DFT results

RbCaF3 (Pm-3m) by r2SCAN+rVV10 → crystal density 3.50 g/cm³, energy above the lowest-energy combination of other phases -7 meV per atom, cohesive energy 4.90 eV per atom [observed: density 3.429 g/cm³ (cubic perovskite, 298 K, X-ray density)]
sulvanite Cu3S4V (P-43m), (2 1 1)-oriented surface by r2SCAN (remark: may be polar) → γ_surf 0.73 J/m2
orthorhombic Pt-Zn-Ga compound Pt5ZnGa2 (Cmmm) by r2SCAN → average volume per atom 14.7 Å³ per atom
Heusler Fe2MnAl (Fm-3m) by OFR2 → magnetization M 0.00 μB/atom [observed: saturation moment per atom 0.3425 μB (2 K, spontaneous magnetization)]